{"formula": "CoFeSe2", "sg": "P-4m2", "xc": "HSEsol", "computed band gap [eV]": 2.47}
{"formula": "LaCrO3", "sg": "Pnma", "case": "temperature: 300", "xc": "Boltzmann equation in r2SCAN", "remark": "without scattering by spins", "r2SCAN direction-averaged lattice thermal conductivity κL at 300 K [W/mK]": 5.8, "minimum principal component of κph(300 K) from the BTE at the r²SCAN level [W/mK]": 4.80, "anisotropy factor κ_lat(max)/κ_lat(min) at T = 300 K from the BTE with the r2SCAN meta-GGA": 1.33, "observed": "thermal conductivity 0.04 W/(cm K), or 4 W/(m K) (perovskite)"}
{"formula": "β-BeCl2", "xc": "r2SCAN+rVV10", "shear modulus G [GPa]": 12, "Young's modulus E [GPa]": 28}
{"formula": "2H-MoSe2", "sg": "P63/mmc", "xc": "full matrix elements in PBEsol, on HSE06's bands", "hole mobility calculated with full matrix elements [cm² V⁻¹ s⁻¹]": 160}
{"formula": "NdCu2BS4(01-13) surface", "sg": "P3121, trigonal", "xc": "r2SCAN", "remark": "perhaps lowered by a distortion", "E_surf [J m-2]": 0.68}
{"formula": "AgMn2InSe4(102) surface", "sg": "I-4, tetragonal", "xc": "r2SCAN+rVV10", "E_surf [J m-2]": 0.55}
{"formula": "AgHg2GaS4", "sg": "I-42m, tetragonal", "xc": "HSE06", "computed Eg (direct) [eV]": 1.22}
{"formula": "SnO2", "sg": "C2/m, monoclinic", "case": "temperature: 300", "xc": "Boltzmann equation in PET-MAD, on a structure that the potential relaxed and DFT didn't", "proportion of lattice thermal conductivity due to interband phonon tunnelling at 300 K (Boltzmann transport, machine-learned interatomic potential) [%]": 1.00, "proportion of heat-carrying phonon scattering due to 4-phonon interactions at 300 K (Peierls-Boltzmann equation, machine-learning force field) [%]": 5.0, "phonon mean-free-path at a normalised accumulated thermal conductivity of 0.5 at 300 K (Peierls–Boltzmann equation, ML interatomic potential) [nm]": 73.4, "aa component of the lattice thermal conductivity tensor at 300 K (phonon Boltzmann equation, ML interatomic potential) [W/mK]": 16.04, "lattice thermal conductivity κb at 300 K from BTE calculations with an ML potential [W/mK]": 41.51, "lattice thermal conductivity κL in the c direction at 300 K from the phonon BTE with a machine learning interatomic potential [W/mK]": 17.71, "observed": "SnO2 (P42/mnm): thermal conductivity 98 W/(m K) (along c, 300 K); SnO2 (rutile, P42/mnm): thermal conductivity 55 W/(m K) (in the basal plane)"}
{"formula": "Sr7LaTa6V2O24", "sg": "R3", "xc": "r2SCAN", "incompressibility [GPa]": 170}
{"formula": "Dy2Fe2Te", "sg": "P63/mmc, hexagonal", "xc": "r2SCAN", "incompressibility [GPa]": 86}
{"formula": "Hf2ZrTiN4", "sg": "R-3m", "xc": "r2SCAN", "ω_log (r2SCAN) [meV]": 26.1, "clean-limit London penetration depth [nm]": 42, "ξ0 (clean limit, r2SCAN) [nm]": 46, "superconducting gap variation over the Fermi surface (r2SCAN) [%]": 40, "r2SCAN product λ⟨ω²⟩ of EPC constant and mean square phonon frequency [meV²]": 1094}
{"formula": "Pt3S2", "sg": "Cmmm, orthorhombic", "xc": "r2SCAN+rVV10", "incompressibility [GPa]": 144}
{"formula": "ScTiPd3", "sg": "I4mm", "xc": "r2SCAN", "formation energy [eV per atom]": -0.75}
{"formula": "Ba2Si3O6(TeO3)2", "sg": "P213, cubic", "xc": "r2SCAN", "computed band gap [eV]": 4.44}
{"formula": "Ti2NiB2", "sg": "Cmmm, orthorhombic", "xc": "r2SCAN", "remark": "the magnetic order is undecided", "net spin moment [μ_B/atom]": 0.00}
{"formula": "CsGeH3", "sg": "P21/m, monoclinic", "xc": "r2SCAN", "optical dielectric constant calculated with r2SCAN": 3.31}